Simulation summary

Within PET-OMat-S (machine-learned potential), hexagonal PdNiSi (space group P-62m, No. 189) (+4.5% uniaxial strain parallel to [0001]) is found to have a strain energy E_s of 8.185 meV atom⁻¹ and a stress along the uniaxial loading direction (positive for tension) of 4.928 GPa.
hexagonal diamond Sn (space group P63/mmc) was studied in AM05, where its VRH shear modulus G equals 23.93 GPa, its polycrystalline Young's modulus (Hill) equals 60.07 GPa, its single-crystal elastic constant C11 equals 76.86 GPa, its single-crystal elastic constant C12 equals 27.32 GPa, its single-crystal elastic constant C13 equals 18.35 GPa and its single-crystal elastic constant C33 equals 86.20 GPa. In the lab, Sn (body-centred tetragonal, I41/amd) shows a shear modulus of 19 GPa. In the lab, Sn (tetragonal, I41/amd) shows a Young's modulus of 49.9 GPa.
α-quartz silica (space group P3221, No. 154) (+2% uniaxial strain parallel to [11-20]) was studied in GGA-PBEsol, where its average volume per atom equals 13 Å³ per atom. Measurements on unstrained SiO2 (P3221) find a volume of 12.55 Å³/atom (diffraction).
tetragonal GeZrO4 (space group P-4m2, No. 115) (at 4 GPa) was studied in DFT-LDA, where its calculated band gap equals 1.1 eV.
Within GGA-PBE, orthorhombic Sn3Si2C3 (space group Amm2, No. 38) is found to have a lowest optical phonon frequency at Γ (imaginary shown as negative) of -77.79 cm^-1.
PrO2 (space group Fm-3m) was studied in AM05, where its D(E) averaged from about 0.2 eV below to about 0.2 eV above E_F equals 1.752 states/eV per atom and its average Fermi velocity equals 1.872 10⁵ m/s.
Within GGA-PBE, trigonal Co2PtSi6 (space group P-3m1, No. 164) (at the lattice parameters of Co2NiSi6) is found to have a calculated band gap of 0.0 eV.
Within GGA-PBE, orthorhombic MoTeO4 (space group Cmmm, No. 65) is found to have a net magnetic moment μ of 0.3 μB per atom.
rhombohedral Na3H6NbO7 (space group R3, No. 146) (at the lattice parameters of Na3H6VO7) was studied in GGA-PBE, where its electron effective mass m* equals 0.62 mₑ.
Within GGA-PBEsol, rhombohedral InAlO3 (space group R3c, No. 161) (-1% uniaxial strain parallel to [1-100]) is found to have a strain energy E_s of 0.981 meV atom⁻¹ and a stress along the uniaxial loading direction (positive for tension) of -2.986 GPa.
tetragonal hydrogen chloride (space group I4mm, No. 107) (at 3 GPa) was studied in DFT-LDA, where its hole effective mass (harmonic mean over directions) equals 0.850 mₑ.
MnFeCo2Ni4 (space group Pmm2) (+1% biaxial strain in the (010) plane, other dimensions held) was studied in MEAM (force field), where its strain energy E_s equals 2.843 meV atom⁻¹ and its direction-averaged in-plane stress σ_ip (positive for tension) equals 3.942 GPa.
Within GGA-PBEsol, tetragonal Al3PAs2 (space group I-4m2, No. 119) (+1.5% uniaxial strain parallel to [100]) is found to have an average volume per atom of 22 Å³ per atom.
Within PET-OMat-S (machine-learned potential), cubic Mg3Cu3As4 (space group P-43m, No. 215) is found to have an average volume per atom of 20 Å³ per atom.
Within PBE+D3(BJ), BiVTe4 (space group P-6m2) is found to have an average volume per atom of 27 Å³ per atom.
Within r²SCAN, monoclinic Hf3GeO8 (space group P2/m, No. 10) is found to have a Ge-site bond length averaged over the 6 nearest neighbours of 1.947 angstrom.
Within GGA-PBE, Cs2NaCrF6 (space group Fm-3m) is found to have a B_0 of 36 GPa.
Within PET-OMAD-S (machine-learned potential), TaW2N3 (space group P-6m2) (-1% biaxial strain in the (0001) plane) is found to have a strain energy E_s of 3.558 meV atom⁻¹ and a direction-averaged in-plane stress σ_ip (positive for tension) of -5.651 GPa.
Within r²SCAN, rhombohedral Ni3Au3Sn2 (space group R-3m, No. 166) ((10-10)-plane biaxial strain: +1%) is found to have a unit-cell parameter c of 24.39 angstrom, a D_calc of 12.79 g/cm^3, an average distance from each atom to its closest neighbor of 2.601 angstrom, a minimum distance from Sn to its nearest neighbors of 2.488 angstrom, a maximum first-shell bond length around tin of 2.926 angstrom and an out-of-plane strain normal to (10-10) of -1.512 %.
Within HSE06@PBE, ilmenite-type sodium niobate (space group R-3, No. 148) is found to have a calculated minimum vertical band gap of 6.137 eV. Experiment gives NaNbO3 (Pbcm) a smallest direct gap of 4.45 eV (295 K, spectroscopic ellipsometry).
Within GGA-PBE, rhombohedral RbLuO2 (space group R-3m, No. 166) is found to have a lowest optical phonon frequency at Γ (imaginary shown as negative) of 65.18 cm^-1.
Within PW91, monoclinic HfMoO5 (space group Pm, No. 6) ((001)-plane biaxial strain: +1.5%) (remark: doubtful) is found to have an electron effective mass m* of 1.04 mₑ.
Ba2FeTaO6 (space group P4/mmm) was studied in RPBE, where its net magnetic moment μ equals 0.4 μB per atom.
monoclinic ScGa2AlO6 (space group Cm, No. 8) was studied in DFT-LDA, where its electron effective mass m* equals 0.38 mₑ.